DFT results

TaSiC2 in P3m1, under biaxial strain of +1% in the (0001) plane
functional: PET-OMAD-S (machine-learned potential)
E_strain: 2.789 meV/atom
mean biaxial stress (tension positive): 3.633 GPa

Y3Sn6N11 in P4bm
functional: PET-OMAD-S (machine-learned potential)
atomic volume: 16.0 Å^3/atom

LaYPt4Ga4 in P4mm, 4 GPa
functional: DFT (r2SCAN)
remark: doubtful
DOS(EF): 0.551 states/eV per atom

K2CuFeF6 in P4/mmm
functional: DFT (PBE)
length of lattice vector a: 4.072 Å
c lattice constant: 8.814 Å
calculated density: 3.540 g/cm^3
mean nearest-neighbour distance: 2.179 Å

Ga8P3As2Sb3 in Pm
functional: SevenNet-0 (machine-learned potential)
remark: without LO-TO splitting
top zone-centre optical mode: 316 cm⁻¹

BaSrZr2O6 in Fm-3m
functional: HSEsol
remark: doubtful: it includes the strain energy of another functional's geometry
energy relative to the ordered Amm2 structure: 3.404 meV/atom

Sr2ZrSnO6 in I4/m, +1% biaxial strain in the (110) plane
functional: DFT (PBEsol)
E_strain: 2.943 meV/atom
mean biaxial stress (tension positive): 3.515 GPa

Hf2Ti3NbN6 in C2/m, under biaxial strain of +1% in the (001) plane
functional: PET-MAD-S 1.6 (machine-learned potential)
E_strain: 3.360 meV/atom
mean biaxial stress (tension positive): 5.001 GPa

KLaAu4O8 in I-4, +2% biaxial strain in the (001) plane
functional: DFT (PBEsol)
length of lattice vector a: 6.334 Å
c lattice constant: 10.03 Å
calculated density: 9.027 g/cm^3
mean nearest-neighbour distance: 2.095 Å
distance from oxygen to the closest atom in its first coordination shell: 2.002 Å
distance from oxygen to the furthest atom in its first coordination sphere: 2.014 Å

Ga4Se3S in P3m1
functional: vdW-DF
harmonic mean of the directional hole effective masses: 0.272 mₑ

CeAlSn in I4_1md, under biaxial strain of -2.4% in the (001) plane
functional: DFT (PBEsol)
remark: doubtful
electronic density of states near the Fermi level (within about 0.2 eV): 2.422 states/eV per atom

PbCaZrHfO6 in F-43m, same cell size and shape as PbCaZrTiO6
functional: DFT (PBE)
mean nearest-neighbour distance: 2.185 Å
mean bond length between the Hf site and its 6 nearest neighbours: 2.014 Å

Ga2AlBAs4 in Pm
functional: PBE+D3(BJ)
calculated band gap: 0.53 eV

4H-Cu
functional: DFT (PBE)
atomic volume: 12.0 Å^3/atom
experimental value: Cu (Fm-3m): volume 11.81 Å³/atom (diffraction)

GeSe, sheet, +1.5% in-plane biaxial strain
functional: DFT (PBEsol)
remark: without LO-TO splitting
top zone-centre optical mode: 242 cm⁻¹

MgNi2Ga in Fm-3m
functional: DFT (PBEsol)
electronic density of states near the Fermi level (within about 0.2 eV): 0.593 states/eV per atom
mean carrier speed at the Fermi energy: 5.452 10⁵ m/s
Hill shear modulus: 44.30 GPa
isotropic Young's modulus in the Voigt–Reuss–Hill (VRH) scheme: 120.0 GPa
stiffness matrix element C11: 154.9 GPa
stiffness matrix element C12: 128.8 GPa

MoSiC2 in P3m1, +1% biaxial strain in the (10-10) plane
functional: DFT (r2SCAN)
mean carrier speed at the Fermi energy: 3.673 10⁵ m/s
E_strain: 3.289 meV/atom
mean biaxial stress (tension positive): 4.425 GPa

monoclinic Cr3Se4 in C2/m
functional: DFT (PBE)
atomic volume: 20.0 Å^3/atom

MgZnO2 in Ima2, +0.75% uniaxial strain along [010]
functional: DFT (PBEsol)
harmonic mean of the directional hole effective masses: 0.779 mₑ
E_strain: 0.212 meV/atom
stress along the uniaxial loading direction (positive for tension): 0.847 GPa

GeSi5C5Sn in P3m1
functional: DFT (r2SCAN)
remark: doubtful: it includes the strain energy of another functional's geometry
formation energy from the elements: 0.18 eV atom⁻¹

BeGa2O4 in P2_1/m, biaxially strained by +3.6% in the (001) plane, cell otherwise fixed
functional: DFT (r2SCAN)
E_strain: 30.41 meV/atom
mean biaxial stress (tension positive): 11.25 GPa

Li4MoCrO8 in Amm2, -0.8% uniaxial strain parallel to [010]
functional: MACE-MPA-0 (machine-learned potential)
atomic volume: 11.9 Å^3/atom

zinc blende SiC, under biaxial strain of +1.5% in the (111) plane
functional: EDIP (force field)
atomic volume: 10.6 Å^3/atom
experimental value: unstrained SiC (F-43m): volume 10.35 Å³/atom (diffraction)

AlTaO4 in I-4m2
functional: DFT (PBE)
atomic volume: 11.8 Å^3/atom
experimental value: AlTaO4 (C2/m): volume 11.73 Å³/atom (diffraction)

SnGeSeTe in Pm
functional: GW (G0W0 from PBE)
calculated band gap: 0.47 eV

Ga2Al2Sb3P in P3m1, under biaxial strain of +1.5% in the (0001) plane
functional: PET-OMat-S (machine-learned potential)
atomic volume: 28.3 Å^3/atom

GeSSe in P3m1
functional: PET-MAD-S 1.6+D3(BJ) (machine-learned potential)
remark: without LO-TO splitting
top zone-centre optical mode: 364 cm⁻¹

TaMoNi6 in P-6m2, at 2.5 GPa
functional: LAK
electronic density of states near the Fermi level (within about 0.2 eV): 0.621 states/eV per atom

CdAlGaS4 in I-4, under biaxial strain of -1% in the (110) plane
functional: DFT (PBEsol)
calculated band gap: 2.34 eV

Sc2GeSiO7 in Cm, under biaxial strain of +1.6% in the (001) plane
functional: r2SCAN+rVV10
atomic volume: 12.1 Å^3/atom

Co3NiHf4 in Im-3m
functional: PET-OMat-S (machine-learned potential)
remark: without LO-TO splitting
top zone-centre optical mode: 161 cm⁻¹

Li2TaNbO6 in R3, +4.5% uniaxial strain along [1-100]
functional: DFT (PBEsol)
remark: doubtful
harmonic mean of the directional hole effective masses: 1.984 mₑ